First-principles data

[GW (G₀W₀@PBE)] ordered In0.5Sc0.5N in P-4m2, #115, +1% biaxial strain in the (001) plane, other dimensions held: computed energy gap = 2.0 eV
[MACE-MPA-0 (machine-learned potential)] LaLu2NbO7 in Cmcm, #63: mean atomic volume = 14 Å³ per atom
[HSE] Ba2ScTaO6 in P4/mmm: computed energy gap = 2.4 eV [measured: Ba2ScTaO6 (Fm-3m): band gap = 4.66 eV (powder, diffuse reflectance)]
[PET-OMAD-S (machine-learned potential)] CdPbTi2 in Pmmm, #47, -1.5% biaxial strain in the (001) plane: strain energy Es = 4.414 meV per atom, mean in-plane stress σ∥ (positive = tensile) = -2.460 GPa
[GGA-PBE] AgTlTeO3 in Iba2, +1.12% shear strain between [100] and [010]: computed minimum vertical band gap = 2.052 eV
[GGA-PBE] Cu2InNi in F-43m, #216: E_form = 0.0 eV per atom
[SevenNet-l3i5 (machine-learned potential)] Pb3Hf2TiO9 in P4/mmm: E_form = -2.5 eV per atom
[LDA] ordered In0.5Ga1.5O3 in R3, #146, on the lattice of InAl3O6: computed minimum vertical band gap = 3.033 eV [measured: In0.5Ga1.5O3 (alloy, monoclinic beta-Ga2O3 type (dominant), C2/m): band gap = 4.55 eV (film)]